CuBe2B [Fm-3m] was studied in r²SCANh, where its mass density equals 4.73 g/cm3 and its decomposition energy ΔEd (compound minus competing phases) equals 453 meV per atom.

SnCoLi4O6 [C2] (double counting: following, kelvin: 600) was studied in PBEsol+DMFT at 600 K, paramagnetic, where its DMFT band gap in the paramagnetic phase equals 0.8 eV, its DMFT long-time local moment along one axis in the paramagnetic state, maximum over sites equals 1.0 μB and its highest DMFT-calculated instantaneous local moment along the quantization axis equals 1.56 μB.

Within DFT-HSE06, ZnHfO3 [R-3] is found to have a magnetic moment per atom of 0.00 μB/atom.

TiCoLaSrO6 [R-3] was studied in r²SCAN+U, where its calculated lowest direct bandgap equals 2.50 eV.

LuYSnI2 [P2/m] was studied in DFT-r2SCAN, where its magnetic moment per atom equals 0.00 μB/atom.

CrAsO4 [Pnma] was studied in r²SCAN+U (remark: the magnetic order is undecided), where its magnetic moment per atom equals 0.50 μB/atom.

Within DFT-r2SCAN, PtW3 [P63/mmc] is found to have a magnetic moment per atom of 0.00 μB/atom.

BiAuCa2 [Amm2] was studied in r²SCAN+rVV10, where its atomic volume equals 28.2 Å³ per atom.

Within DFT-r2SCAN, CoMo2NbB3 [Cmcm] is found to have a magnetic moment per atom of 0.10 μB/atom.

Ir3Tc3TiB3 [P63mc] was studied in DFT-r2SCAN, where its mass density equals 13.26 g/cm3, its cohesive energy of the solid equals 6.79 eV/atom and its DOS(EF) equals 0.374 per eV per atom.

FeLa2LiO6 [R-3] was studied in r²SCAN+rVV10, where its calculated band gap Eg equals 1.43 eV.

KNaPdO2 [Imm2] was studied in DFT-HSE06, where its calculated lowest direct bandgap equals 3.45 eV.

Na4GeO4 [I-42m] was studied in DFT-r2SCAN, where its formation energy from the elements equals -1.76 eV/atom.

Rb2AgIrBr6 [Fm-3m] was studied in HSEsol, where its magnetic moment per atom equals 0.00 μB/atom.

Within DFT-PBE, TmAu3 [Pmma] is found to have a formation energy from the elements of -0.71 eV/atom.

AuCd2TlTe3 [P63/mmc] was studied in r²SCAN+rVV10, where its atomic volume equals 32.2 Å³ per atom.

TmVO4 [I41/a] was studied in DFT-PBE (remark: 4f moments left out), where its magnetic moment per atom equals 0.00 μB/atom.

Within PBE+U, Ba2FeRuO6 [C2/m] is found to have a mass density of 6.28 g/cm3.

Within DFT-r2SCAN, LaMg2H7 [P41212] is found to have an atomic volume of 10.6 Å³ per atom.

Within DFT-PBE, α-V3S is found to have a modulus of rigidity (G) of 98.9 GPa and a Young's modulus E of 255 GPa.

YC2 [P42/mnm] was studied in DFT-PBE, where its atomic volume equals 15.4 Å³ per atom. As measured, YC2 (I4/mmm) has a volume of 13.95 Å³/atom (diffraction).

Within DFT-r2SCAN, MnGaAl [P4/nmm] is found to have an atomic volume of 14.9 Å³ per atom.

Within r²SCAN+U, Mn7K6Sb3O18 [P-1] is found to have a FM stabilisation energy against the most favourable competing order of -26 meV per magnetic atom.

ZrNb5Ru4 [P2/m] (no spin) was studied in DFT-r2SCAN, where its formation energy from the elements equals -0.35 eV/atom.